Computed values

With DFT-LDA, we obtain for hexagonal Co3HfP2 (space group P6/mmm, hexagonal) (remark: doubtful: it includes the strain energy of another functional's geometry) a formation energy of -0.81 eV per atom.
Calculations on rhombohedral GeHfN2 (space group R-3m, rhombohedral) with GGA-PBEsol (remark: doubtful: the gap is so narrow that the bands may be crossed or inverted) yield a calculated band gap of 0.08 eV.
Calculations on an isolated sheet of Mo2SeTe3 (+1% uniaxial strain along a shortest lattice vector) with GGA-PBE yield a resulting in-plane strain in the transverse direction of -0.234 %.
With GGA-PBE, we obtain for TiO2 (space group P42/nmc) a mean atomic volume of 10.2 Å^3/atom. Experiment gives TiO2 (P42/mnm) a volume of 10.41 Å³/atom (diffraction).
Calculations on trigonal CdTe2Zn (space group P3m1, trigonal) (-1% biaxial strain in the (0001) plane) with GGA-PBE yield a conduction-band effective mass of 0.07 m0.
Calculations on orthorhombic Hf3N5V2 (space group Immm, orthorhombic) with GGA-PBE yield a total magnetic moment per atom of 0.33 Bohr magnetons per atom.
With PBE+D3(BJ), we obtain for hexagonal MoS4Ta (space group P-6m2, hexagonal) (-3.6% biaxial strain in the (0001) plane, other dimensions held) a mean nearest-neighbour distance of 2.408 Å, a min. Mo–1NN distance of 2.389 Å and a longest Mo bond length in the first coordination shell of 2.389 Å.
With r2SCAN meta-GGA, we obtain for orthorhombic Au2In3Pd (space group Cmmm, orthorhombic) (-3% biaxial strain in the (100) plane, other dimensions held) (remark: doubtful) a D(E) averaged from about 0.4 eV below to about 0.4 eV above EF of 0.337 states/eV per atom and a strain energy of 23.20 meV atom⁻¹.
With SevenNet-l3i5 (machine-learned potential), we obtain for orthorhombic BaO6PbZr2 (space group Amm2, orthorhombic) a formation energy of -2.82 eV per atom.
With GGA-PBEsol, we obtain for cubic CuSe4Zr2 (space group Fd-3m, cubic) (+1% biaxial strain in the (110) plane, other dimensions held) a D(E) averaged from about 0.4 eV below to about 0.4 eV above EF of 0.384 states/eV per atom, a strain energy of 2.390 meV atom⁻¹ and an average in-plane stress (σxx + σyy)/2 (tensile > 0) of 1.748 GPa.
Calculations on TlSe-type InGaSe2 (space group I4/mcm) (+1.5% biaxial strain in the (110) plane) with r2SCAN meta-GGA yield a length of lattice vector a of 8.131 Å, a c-axis lattice parameter of 6.426 Å, a ρ_calc of 5.356 g/cm³, a mean nearest-neighbour distance of 2.633 Å, a min. Ga–1NN distance of 2.439 Å and a longest Ga bond length in the first coordination shell of 2.443 Å. Measurements on unstrained InGaSe2 (I4/mcm) find a = 8.051, c = 6.317 Å (X-ray diffraction).
Calculations on hexagonal AsLiNa2O4 (space group P-6m2, hexagonal) with revPBE (remark: without LO-TO splitting) yield a maximum zone-center phonon frequency (no LO-TO splitting) of 780 1/cm.
Calculations on trigonal AlAs3Ga2 (space group P3m1, trigonal) (+3% biaxial strain in the (0001) plane) with PBEsol+D3(BJ) yield a wavenumber of the lowest-lying optical phonon at the Brillouin zone centre (negative if imaginary) of 53.19 1/cm.
With B3LYP, we obtain for tetragonal BrCl3Cs2Rb2 (space group P4mm, tetragonal) a calculated band gap of 6.14 eV.
With MACE-MPA-0 (machine-learned potential), we obtain for Fe3Co2Ni (space group P-3m1) a mean atomic volume of 11.7 Å^3/atom.
With MACE-MPA-0 (machine-learned potential), we obtain for CdMnO2 (space group R3m) (remark: not the ground state) a shear modulus (VRH average) of 17.56 GPa, a modulus of elasticity (Hill average) of 49.51 GPa, an elastic stiffness c11 of 130.4 GPa, an elastic stiffness c12 of 74.94 GPa, an elastic stiffness c13 of 67.55 GPa and an elastic stiffness c33 of 141.0 GPa.
With PBE+U, we obtain for monoclinic Co2Nb4O13Rb2 (space group C2/m, monoclinic) a length of lattice vector a of 16.60 Å, a cell parameter along the b axis of 3.936 Å, a c-axis lattice parameter of 9.641 Å and a β (conventional cell) of 99.40 deg.
With revTPSS, we obtain for Hf2Au (space group I4/mmm) a D(E) averaged from about 0.2 eV below to about 0.2 eV above EF of 0.354 states/eV per atom and a mean Fermi velocity ⟨vF⟩ of 4.981 10⁵ m/s.
Calculations on tetragonal Y2CH2 (space group I-4m2, tetragonal) with DFT-LDA yield a hole effective mass (harmonic mean over directions) of 0.458 m0.
Calculations on orthorhombic NbO8W3 (space group Cmmm, orthorhombic) (+3% uniaxial strain along [001]) with GGA-PBEsol (remark: doubtful: the cells may differ in a second way, such as a distortion that only some of them made, so their differences needn't come from the stated change) yield a D(E) averaged from about 0.4 eV below to about 0.4 eV above EF of 0.397 states/eV per atom, a strain energy of 35.73 meV atom⁻¹ and a σ_uniaxial (tensile > 0) of 9.838 GPa.
Calculations on trigonal CaCdFe5Zn5 (space group P3m1, trigonal) with MACE-MPA-0 (machine-learned potential) yield a wavenumber of the lowest-lying optical phonon at the Brillouin zone centre (negative if imaginary) of 36.01 1/cm.
With Stillinger-Weber (force field), we obtain for rhombohedral CdHgS2 (space group R3m, rhombohedral) (+1% uniaxial strain along [11-20], other dimensions held) (remark: without LO-TO splitting) a maximum zone-center phonon frequency (no LO-TO splitting) of 367 1/cm.
With PBE+U, we obtain for orthorhombic Bi2Mn2O13Pb4 (space group Imm2, orthorhombic) a mean atomic volume of 14.6 Å^3/atom.
With Stillinger-Weber (force field), we obtain for ZnHgSSe (space group R3m) (-2% uniaxial strain along [11-20]) a strain energy of 2.268 meV atom⁻¹ and a σ_uniaxial (tensile > 0) of -1.468 GPa.
Calculations on tetragonal BaHfZn2 (space group P4/mmm, tetragonal) (+2% uniaxial strain along [110]) with GGA-PBEsol yield a length of lattice vector a of 3.465 Å, a c-axis lattice parameter of 7.627 Å, a ρ_calc of 8.097 g/cm³, a mean nearest-neighbour distance of 2.958 Å, a min. Hf–1NN distance of 2.808 Å and a longest Hf bond length in the first coordination shell of 2.836 Å.
With mBJ, we obtain for α-H2NNa (space group Fddd, orthorhombic) (+4.5% uniaxial strain along [001], other dimensions held) (remark: doubtful) a hole effective mass (harmonic mean over directions) of 4.572 m0.
With GGA-PBEsol, we obtain for monoclinic Co4Ge4SrZr (space group C2/m, monoclinic) (+0.75% biaxial strain in the (010) plane) a D(E) averaged from about 0.2 eV below to about 0.2 eV above EF of 0.661 states/eV per atom, a strain energy of 1.086 meV atom⁻¹ and an average in-plane stress (σxx + σyy)/2 (tensile > 0) of 1.625 GPa.
With SevenNet-0 (machine-learned potential), we obtain for tetragonal Al6AsP5 (space group P-4m2, tetragonal) (remark: without LO-TO splitting) a maximum zone-center phonon frequency (no LO-TO splitting) of 418 1/cm.
With GGA-PBEsol, we obtain for CuAu-ordered GaInSb2 (-1% biaxial strain in the (001) plane) a wavenumber of the lowest-lying optical phonon at the Brillouin zone centre (negative if imaginary) of 40.43 1/cm.
With SevenNet-l3i5 (machine-learned potential), we obtain for rhombohedral C5Si4Sn (space group R3m, rhombohedral) (+1% biaxial strain in the (0001) plane, other dimensions held) a strain energy of 3.754 meV atom⁻¹ and an average in-plane stress (σxx + σyy)/2 (tensile > 0) of 5.105 GPa.
Calculations on TiPdSi2 (space group Pmc21) (+2% biaxial strain in the (010) plane) with GGA-PBEsol yield a D(E) averaged from about 0.4 eV below to about 0.4 eV above EF of 0.566 states/eV per atom.
Calculations on SnSi6C7 (space group R3m) (+1% biaxial strain in the (0001) plane) with PET-OMat-S (machine-learned potential) yield a strain energy of 3.308 meV atom⁻¹ and an average in-plane stress (σxx + σyy)/2 (tensile > 0) of 4.598 GPa.